AlIrOs₃Si₃ [R3], no spin | r2SCAN+rVV10 | density: 13.47 g/cm³ | cohesive energy: 6.90 eV/atom
MnO₆RhSr₂ [Cmc2₁] | r²SCAN | volume: 12.2 Å³ per atom
scandium disilicide [Cmcm] | r²SCAN | shear modulus: 74 GPa | Young's modulus: 175 GPa
Ca₃LaSb₃ [R3c] | HSE | theoretical band gap: 0.57 eV
O₇P₂V [Ama2] | GGA-PBE | formation energy: -1.95 eV per atom
AgHgIS [Pmc2₁] | HSE | theoretical least direct gap: 2.49 eV
SiHBr3 [P212121] | HSE | theoretical least direct gap: 5.75 eV
BaBi₂F₈ [I222] | GGA-PBE | magnetic moment: 0.00 μB per atom
CuGe₂RbS₅ [P222₁] | HSE | theoretical band gap: 2.58 eV
cubic perovskite calcium zirconate | r²SCAN | volume: 13.9 Å³ per atom; vs measured: volume 12.99 Å³/atom (diffraction)
GeRhTh [P6₃/mmc] | r²SCAN | volume: 21.2 Å³ per atom
magnesium boron nitride [P6₃/m] | HSE | theoretical band gap: 3.20 eV
Cs₄FeI₂Se₂ [Immm] | r2SCAN+rVV10 | volume: 42.0 Å³ per atom
AlGe₂I₇ [P31m] | r2SCAN+D4 | magnetic moment: 0.00 μB per atom
MnSb₅U₃ [P6₃/mcm] | GGA-PBE | formation energy: -0.25 eV per atom
AgZnVO4 [Pc] | r²SCAN | shear modulus: 13 GPa | Young's modulus: 36 GPa
CrO₂Sr [P4/mmm], gap: own, wavelength: 589, thickness: 500 | r2SCAN+U+rVV10 | theoretical height of the onset of absorption above the band gap: 0.58 eV | theoretical Kane energy of the transition across the least direct gap: 0.64 eV | refractive index at 589 nm: 2.65 | birefringence at 589 nm: 0.970
aluminum orthoborate [C2/c], no spin | GGA-PBE | density: 3.70 g/cm³ | cohesive energy: 6.45 eV/atom
CoNi₂Se₃ [P6₃/mmc] | r²SCAN | formation energy: -0.29 eV per atom
CdCs₃KSe₃ [P31c] | r2SCAN+rVV10 | magnetic moment: 0.00 μB per atom
B₂CsGaO₅ [C2] | HSE | theoretical least direct gap: 6.32 eV
CsRbHg3In [R3m] | r²SCAN | formation energy: -0.22 eV per atom
CoSO₄·H₂O [C2/c] | r²SCAN | theoretical band gap: 1.78 eV
Cd₂RbTl₂ [I4/mmm] | r²SCAN | formation energy: -0.07 eV per atom
sodium thiophosphate [I4̄3m] | r²SCAN | electronic permittivity by r2SCAN: 3.86
NiCrO(PO4) [C2/c] | r²SCAN | largest atomic moment: 2.41 μB | magnetisation: 0.14 T | lead of parallel spins over the best other order: -25 meV per magnetic atom
BV₂ [I4/m], no spin | GGA-PBE | density: 5.91 g/cm³ | cohesive energy: 6.24 eV/atom | states at Fermi level: 0.68 per eV per atom
Li₆P₄S₁₆Zn₃ [P1] | r²SCAN | volume: 20.9 Å³ per atom
ordered Ge₀.₅Si₀.₅O₂ [I4₁md] | r²SCAN | theoretical least direct gap: 4.02 eV
grattarolaite (Fe₃O₇P) | GGA-PBE | density: 3.97 g/cm³ | cohesive energy: 5.21 eV/atom; vs measured: density 4.06 g/cm³ (single crystal, 298 K, X-ray diffraction)
CaCs₂F₄ [I4/mmm] | GGA-PBE | volume: 22.4 Å³ per atom
Ir₂LuP₂ [I4/mmm] | r²SCAN | density: 13.57 g/cm³ | cohesive energy: 5.95 eV/atom | states at Fermi level: 0.325 per eV per atom